According to MACE-MPA-0 (machine-learned potential), TaNb3P4 in C2/m has a bulk modulus of 109 GPa.

At the PBE level, a nanosheet of MgP₂TiS₆ (remark: not the ground state) shows a net magnetic moment of 0.19 μB per atom.

At the PBE level, LaMnZn2 in P4/mmm (spins ferromagnetic) shows a density of states within about 0.4 eV of the Fermi level of 0.794 states/eV per atom, a spin polarisation near the Fermi level of -17.37 % and a largest spin moment on one atom of 3.558 μB.

At the PBEsol level, orthorhombic WTi₂VO₈ in Pmmm, no. 47 shows a net magnetic moment of 0.16 μB per atom.

According to r²SCAN, GaAlAsP3 in P3m1 has a volume of 21.0 Å³ per atom.

According to PBEsol, orthorhombic Ag₂CuSn in Pmn2₁, no. 31 (15 GPa) has a density of states within about 0.2 eV of the Fermi level of 0.226 states/eV per atom.

At the PET-OMat-S (machine-learned potential) level, rhombohedral Ga₄AlP₂As₃ in R3m, no. 160 shows a volume of 22.6 Å³ per atom.

According to PBE+rVV10L, hexagonal FeTe in P6₃/mmc, no. 194 (uniaxial [0001] strain of -1%) has a net magnetic moment of 0.75 μB per atom.

According to PBEsol, Al2AsBi in R3m (on the lattice of Al2AsSb) has a mean distance to the nearest neighbour of 2.501 Å and a mean distance from the Bi site to its 4 nearest neighbours of 2.645 Å.

At the MACE-MPA-0 (machine-learned potential) level, rhombohedral Ni₄GeSi₃ in R3, no. 146 shows a shear modulus (Hill average) of 55.22 GPa, a Young's modulus (Hill average) of 149.8 GPa, an elastic constant C11 of 264.9 GPa, an elastic constant C12 of 131.7 GPa, an elastic constant C13 of 137.2 GPa and an elastic constant C33 of 230.1 GPa.

According to PET-MAD-S 1.6 (machine-learned potential), MnP-type NiGe (uniaxial [100] strain of -0.8%) has a volume of 13.3 Å³ per atom. As measured, unstrained NiGe (Pnma) has a volume of 13.40 Å³/atom (diffraction).

At the PET-OMat-S (machine-learned potential) level, simple cubic Sb (2 GPa) shows a volume of 28.8 Å³ per atom. In experiments on Sb (Pm-3m) at ambient pressure, the volume is 31.55 Å³/atom (diffraction).

According to PBE+D3(BJ), rhombohedral Li₂Mg₂NP in R3m, no. 160 (remark: doubtful: it includes the strain energy of another functional's geometry) has a formation energy of -0.66 eV per atom.

According to PBE, trigonal Ni₂In₃ in P-3m1, no. 164 (under biaxial strain of +2% in the (0001) plane) has a density of states within about 0.2 eV of the Fermi level of 0.382 states/eV per atom and a mean in-plane stress, positive in tension of 3.172 GPa.

At the PBEsol level, tetragonal BaSrHf₂O₆ in P4/mmm, no. 123 shows a mean electron effective mass of 0.46 electron masses.

At the PBE level, rhombohedral Ru₂Nb₃N₅ in R-3m, no. 166 (9 GPa) shows a change in volume of -3.234 %.